half-Heusler IrSbTi (+1.2% [110] uniaxial strain) was studied in DD-RSH-CAM, where its calculated direct band gap equals 2.326 eV. In experiments on unstrained IrSbTi (F-43m), the smallest direct gap is 2.4 eV (powder, diffuse reflectance).
IrSnTe4 in No. 12 was studied in mBEEF (remark: doubtful: it includes the strain energy of another functional's geometry), where its ΔH_f equals -0.2 eV atom⁻¹.
MoNbP3V in No. 146 was studied in HSE, where its density of states N(E) averaged over approximately E_F ± 0.2 eV equals 0.405 states/eV per atom.
Ag2Ca in No. 74 was studied in r²SCAN+D3(BJ) (remark: doubtful: it includes the strain energy of another functional's geometry), where its ΔH_f equals -0.3 eV atom⁻¹. Measurements on Ag2Ca (Imma) find a formation enthalpy of -72 kJ/mol (by solution calorimetry).